Computed values

At the SevenNet-l3i5 (machine-learned potential) level, PbSrSb4O12 (P-31m) shows a bulk modulus B of 90 GPa.
According to DFT (PBEsol), WC-type niobium mononitride (P6̄m2) (at 6 GPa) has a lattice constant a of 2.911 Å, a lattice parameter c of 2.837 Å, a ρ of 8.524 g/cm3, a nearest-neighbor distance averaged over all atoms of 2.199 Å, a shortest center-to-vertex distance in the N coordination polyhedron of 2.199 Å and a longest N bond length in the first coordination shell of 2.199 Å. Experimentally, NbN (WC type, P-6m2) at ambient pressure has a = 2.95, c = 2.772 Å (N-deficient, NbN0.80-NbN0.90). Experimentally, NbN (rock-salt (B1), Fm-3m) at ambient pressure has a density of 8.48 g/cm³ (theoretical density from lattice constant).
According to DFT (PBE), Mg₂LiSc₃In₂ (P4̄m2) has a total DOS at the Fermi energy of 0.805 states/eV per atom.
According to r2SCAN meta-GGA, Sr2RhO4 (I4/mmm) (at 9 GPa) has a density of states N(E) averaged over approximately E_F ± 0.2 eV of 0.284 states/eV per atom, a spin polarization ratio near the Fermi energy of -85.61 % and a largest local magnetic moment (spin contribution) of 0.695 μB.
According to HSE06 hybrid DFT, Al₂NP (P4̄m2) (on the lattice of Ga2NP) has a computed smallest valence-to-conduction band gap at the same k-point of 2.036 eV.
According to DFT (PBEsol), ZrNb₂MoN₄ (P3̄m1) has a c33 of 713.0 GPa, a c44 of 235.5 GPa, a Poisson's ratio (Hill) of 0.245, an isotropic aggregate V_P of 8.316 km s⁻¹, a polycrystalline transverse sound velocity of 4.834 km s⁻¹ and a Debye temperature from elastic constants of 723.5 K.
At the PET-OMat-S+D3(BJ) (machine-learned potential) level, Cu₂InGaO₄ (P3̄m1) (+3% shear strain between [11-20] and [1-100]) shows an E(ε) − E(0) of 1.663 meV/atom and a shear stress of 1.438 GPa.
According to DFT-LDA, osmium monosilicide (P2₁3) (on the lattice of FeSi) has a computed bandgap of 0.3 eV. In experiments on unstrained OsSi (cubic FeSi type, P213), the band gap is 0.34 eV (300 K).
At the SevenNet-l3i5 (machine-learned potential) level, Na2LiAsO4 (P-6m2) shows a formation enthalpy of -1.3 eV atom⁻¹.
According to rigid-ion Morse (force field), Sr₂ZrTiO₆ (P4/mbm) has a bulk modulus B of 164 GPa.
At the DFT (PBEsol) level, GaAlN₂ (Cm) shows a formation enthalpy of -1.1 eV atom⁻¹.
According to DFT (PBEsol), trizinc diarsenide (Pn3̄m) (at 3 GPa) has a cell volume per atom of 19 Å3/atom. In experiments on Zn3As2 (Pn-3m) at ambient pressure, the volume is 19.61 Å³/atom (diffraction).
According to DFT (PBE), Li₂MnNbO₄ (Imma) has a density of states N(E) averaged over approximately E_F ± 0.4 eV of 0.199 states/eV per atom, a spin polarization ratio near the Fermi energy of -31.39 % and a largest local magnetic moment (spin contribution) of 3.964 μB.
According to PBE+D3(BJ), WMo₂S₆ (Cm) (-1.5% biaxial strain in the (001) plane) has a direction-averaged hole mass m_h (harmonic mean) of 0.819 m0, an E(ε) − E(0) of 7.490 meV/atom and an average of the two in-plane principal stresses (tension taken as positive) of -4.531 GPa.
At the LAK level, cubic cesium lead tribromide (+1.5% biaxial strain in the (001) plane) shows a computed bandgap of 2.4 eV.
At the PBEsol+D3 level, Ga2AlPAs2 (Imm2) (remark: doubtful: it includes the strain energy of another functional's geometry) shows a formation enthalpy of -0.4 eV atom⁻¹.